At the r2SCAN meta-GGA level, RhPd7 (Fm-3m) shows a volume of 14.9 Å³ per atom.

At the r2SCAN meta-GGA level, Al4 Co3 Mn1 (I4/mmm) shows a volume of 11.9 Å³ per atom.

At the DFT (PBEsol) level, Ir1 O3 (R-3c) shows a volume of 10.6 Å³ per atom.

At the r2SCAN meta-GGA level, SrSm2FeSe5 (I4/mcm) shows a volume of 25.2 Å³ per atom.

At the r2SCAN+rVV10 level, Cu1 F1 S1 Sr1 (P4/nmm) shows a volume of 16.5 Å³ per atom. In experiments on it, the volume is 16.94 Å³/atom (diffraction).

According to r2SCAN meta-GGA, Zn2SiO4 (R-3) has a volume of 12.4 Å³ per atom. As measured, Zn2SiO4 (R-3) has a volume of 12.42 Å³/atom (diffraction).

At the r2SCAN+rVV10 level, Ba3HfTa4O15 (Pc) shows a volume of 13.9 Å³ per atom.

According to r2SCANh, Ca1 Ni1 O6 Si2 (C2/c) has a volume of 10.8 Å³ per atom. Measurements on it find a volume of 10.88 Å³/atom (diffraction).